Computed values

Crystal & Space group & System & Method & Remark & Result & experiment \\
\hline
Au1 Ru2 Y5 & Fmmm & Ag at the Au position, 1 of 4 replaced & r2SCAN meta-GGA & - & density of states N(E) averaged over approximately E$_F$ ± 0.4 eV 0.762 states/eV per atom & - \\
CoCl3 & C2/m & - & HSE06 hybrid DFT & - & theoretical band-gap energy 3.3 eV & - \\
Rh4 Sc5 Zr1 & P4/mmm & - & HSE06 hybrid DFT & - & theoretical band-gap energy 0.0 eV & - \\
CaC2-type barium peroxide (1 0 0) & - & t$_{film}$ = 20.8 Å & HSE06 hybrid DFT & - & theoretical minimum vertical band gap 3.138 eV & - \\
α-titanium aluminum carbide 312 & - & P at the C position, 1 of 16 replaced & r2SCAN meta-GGA & - & substitutional energy 1.2 eV & - \\
Au1 Pt3 (1 1 0) & P4/mmm & t$_{film}$ = 5.9 Å & vdW-DF3-opt1 & doubtful: it includes the strain energy of another functional's geometry & surface formation energy 2.0 J m⁻² & - \\
Zr5P2S4 & R-3m & neutral Zr vacancy (site 3 of 3), 33-atom cell, from the pure elements & r2SCAN-L & doubtful: it includes the strain energy of another functional's geometry & formation enthalpy 5.1 eV & - \\
Ba2 O5 W1 & Pnma & P at the O position (site 3 of 4), 1 of 20 replaced & HSE06 hybrid DFT & doubtful: it includes the strain energy of another functional's geometry & substitutional energy 6.6 eV & - \\
La4YCu5 & P4/mmm & (110) surface, 7.5 Å film & HSEsol & - & theoretical band-gap energy 0.0 eV & - \\
2H-tungsten telluride & P6$_3$/mmc & Ti at the W position, Ti doping level: 5.56% & r2SCAN meta-GGA & doubtful: the moment doesn't fit the electron count, so bands are partly filled on this k-mesh & theoretical width of the largest electronic gap close to E$_F$ 0.762 eV; theoretical HOMO-LUMO energy gap ΔE$_{HL}$ 0.000 eV & WTe2 (6-layer polytype, Pmn21): band gap = 0.03 eV (film, doped, 2 layers, 10 K, ARPES) \\
NiCu11Sn4 & Pmm2 & neutral Sn-on-Cu antisite (site 2 of 6), 32-atom cell & HSE06 hybrid DFT & - & density of states N(E) averaged over approximately E$_F$ ± 0.4 eV 0.207 states/eV per atom & - \\
Co2 Ir3 Ru2 & C2/m & - & r2SCAN meta-GGA & - & minimum atomic pair distance r$_{min}$ 2.506 Å & - \\
Nb2 W5 (10$\bar{1}$1) & R$\bar{3}$m & t$_{film}$ = 7.6 Å & HSE06 hybrid DFT & - & work function φ 3.9 eV & - \\
Au2 Ni4 Si7 & - & (001) film, ≈8 Å thick, Ni → Co substitution at the outermost Ni sites & r2SCAN meta-GGA & - & density of states N(E) averaged over approximately E$_F$ ± 0.2 eV 0.562 states/eV per atom & - \\
Co1 Sb3 Zr5 & P6$_3$/mcm & Ta at the Zr position (17-fold site), 1 of 20 replaced & HSE06 hybrid DFT & - & density of states N(E) averaged over approximately E$_F$ ± 0.4 eV 0.491 states/eV per atom & - \\
C2 In2 Ta1 Ti3 & P3m1 & - & r2SCAN+SOC & - & density of states N(E) averaged over approximately E$_F$ ± 0.4 eV 0.347 states/eV per atom & - \\